According to HISS, a (100) thin film of YZnSn<sub>2</sub> (about 9 Å thick, with Si for the outermost Sn) has a computed band gap of 0.00 eV.

According to HSE06 hybrid DFT, the (110) surface of Cs2NaCrF6 (Fm-3m) (12.2 Å film) has a computed band gap of 5.12 eV.

According to HISS, W<sub>2</sub>Co<sub>3</sub>Ni<sub>3</sub> (R32, rhombohedral) has a computed band gap of 0.00 eV.

According to HSE06 hybrid DFT, In2Al2As3Sb (Cm) has a computed band gap of 0.81 eV.

According to HSE06 hybrid DFT, neodymium oxysulphide (Nd<sub>2</sub>O<sub>2</sub>S) (P-3m1, trigonal) has a computed band gap of 3.54 eV. Measurements on Nd2O2S (P-3m1) find a band gap of 4.28 eV (optical band gap).

At the r2SCAN meta-GGA level, antifluorite dimagnesium germanide (Fm-3m, cubic) shows a computed band gap of 0.44 eV. In experiments on it, the band gap is 0.54 eV (antifluorite, 298 K).

According to HSE06 hybrid DFT, the (110) surface of C54 TiGe2 (Fddd) (6.5 Å film) has a computed band gap of 0.00 eV. Experiment gives bulk TiGe2 (Fddd) a band gap of 0 eV (metallic, no gap).

According to HISS, a (010) slab of Ti<sub>13</sub>Ni<sub>2</sub> (P-1, triclinic) (12.8 Å film) has a computed band gap of 0.00 eV.

According to N12, a (110) slab of Pb<sub>4</sub>SnSe<sub>5</sub> (C2/m, monoclinic) (8.1 Å film) has a computed band gap of 1.07 eV.

According to HSE03, a (100) slab of Ta<sub>6</sub>Nb (C2/m, monoclinic) (5.1 Å film) has a computed band gap of 0.00 eV.

At the DFT (PBEsol) level, a (11-20) slab of NaGeP (P6<sub>3</sub>mc, hexagonal) (7.2 Å film) shows a computed band gap of 0.63 eV.

At the HSE06 hybrid DFT level, Sr<sub>3</sub>GeO (Imma, orthorhombic) shows a computed band gap of 0.58 eV.